Simulation summary

* Pb6SeS3Te2 (C2, no. 5): PET-OMAD-S (machine-learned potential) V/N 29 A^3/atom
* BaAgAuF12 (Pmm2, no. 25): vdW-DF-cx V/N 16 A^3/atom
* MgAl2SnO6 (R3): OFR2 V/N 10 A^3/atom
* Hg2SiTe4 (I-42m, no. 121): DFT (PBEsol) V/N 33 A^3/atom
* LiAg4Zn4 (I4/mmm, no. 139): DFT (PBEsol) V/N 15 A^3/atom
* BaInP (Pnma, no. 62): DFT (r2SCAN) V/N 30 A^3/atom
* Ga2B2As3Sb (P1, no. 1): MACE-MPA-0 (machine-learned potential) V/N 19 A^3/atom
* Fe3Co5 (I4/mmm, no. 139): DFT (PBEsol) V/N 11 A^3/atom
* K2HfH6 (P-62m, no. 189): optB86b-vdW V/N 12 A^3/atom
* InGa3P3As (R3m, no. 160): hybrid DFT (HSE06) V/N 22 A^3/atom
* La2FeAlC (P4/mmm, no. 123): DFT (r2SCAN) V/N 22 A^3/atom
* Co3NiAg2Al15 (Cm, no. 8): MACE-MPA-0 (machine-learned potential) V/N 15 A^3/atom
* Ge3C2 (Imm2, no. 44): DFT (PBEsol) V/N 14 A^3/atom
* Sc6Cu5Zn (Cmmm, no. 65): DFT (r2SCAN) V/N 17 A^3/atom
* Ta5Ga3 (I4/mcm, no. 140): DFT (PBEsol) V/N 16 A^3/atom
* Li3CeBi2 (P-3m1, no. 164): DFT (r2SCAN) V/N 24 A^3/atom [observed: volume 23.63 Å³/atom (200 K, diffraction)]
* CaMg3Zn (P2_1/m, no. 11): DFT (PBEsol) V/N 24 A^3/atom
* NbB2 (P6_3/mmc, no. 194): DFT (r2SCAN) V/N 10 A^3/atom
* RhCo2Al4 (R-3m, no. 166): DFT (PBEsol) V/N 13 A^3/atom
* La4BiP2Te (P2/m, no. 10): HSE12s V/N 31 A^3/atom
* AgRa2ReO6 (Fm-3m, no. 225): DFT (r2SCAN) V/N 16 A^3/atom
* Zr12C6As2PSe3 (P-62m): hybrid DFT (HSE06) V/N 16 A^3/atom
* Cu3AgAl3 (P1): r2SCAN+SOC V/N 14 A^3/atom
* V2AlN (P6_3/mmc, no. 194): PET-OMat-S (machine-learned potential) V/N 12 A^3/atom
* Mg2GeSnN4 (I-4, no. 82): MACE-MPA-0 (machine-learned potential) V/N 13 A^3/atom
* SrCaAg (P-1, no. 2): PET-OMat-S (machine-learned potential) V/N 36 A^3/atom
* Zn7HgSe2Te4S2 (P1, no. 1): Stillinger-Weber (force field) V/N 25 A^3/atom
* AlGa3P2Sb2 (Pm, no. 6): PET-OMAD-S (machine-learned potential) V/N 24 A^3/atom
* CrNiN2 (I-42d, no. 122): SevenNet-l3i5 (machine-learned potential) V/N 10 A^3/atom
* wolframite InTaO4: DFT (r2SCAN) V/N 12 A^3/atom [observed: volume 11.98 Å³/atom (diffraction)]
* Zn4Se5O3 (P-43m, no. 215): MACE-MPA-0 (machine-learned potential) V/N 17 A^3/atom
* Y2Sc4InGaC2 (I4/mmm, no. 139): optB86b-vdW V/N 20 A^3/atom